Formula	Space group	Method	Δn (HSE06)	n (HSE06)	lab value
AuGe2Ir9Sb8Zr10	Cm	HSE06, on the structure from r2SCAN+rVV10, of the electrons alone, at long wavelengths	0.004	3.762	-
LiPtSbS3	P212121	HSE06, on the structure from r2SCAN+rVV10, of the electrons alone, at long wavelengths	0.273	2.971	-
B4O12Sr2TiZr	P-1	HSE06, on the structure from r2SCAN, of the electrons alone, at long wavelengths	0.162	1.809	-
silver selenite	P2_1/c	HSE06, on the structure from r2SCAN+rVV10, of the electrons alone, at long wavelengths	0.077	2.062	-
TcTeV	F-43m	HSE06, on the structure from r2SCAN+rVV10, of the electrons alone, at long wavelengths	0.000	4.900	-
Li3Ti4Pt4In3Sn	R3m	HSE06, on the structure from r2SCAN+rVV10, of the electrons alone, at long wavelengths	0.002	4.271	-
zirconium monosilicide	F-43m	HSE06, on the structure from r2SCAN+rVV10, of the electrons alone, at long wavelengths	0.000	4.343	-
2H-molybdenum ditelluride	-	HSE06, on the structure from r2SCAN+rVV10, of the electrons alone, at long wavelengths	1.382	3.855	size of the birefringence 1.54 (roughly, negative, for light of 1,550 nm, by spectroscopic ellipsometry, on exfoliated multilayer flakes), refractive index 3.3 (2H, at 1550 nm, along c, spectroscopic ellipsometry)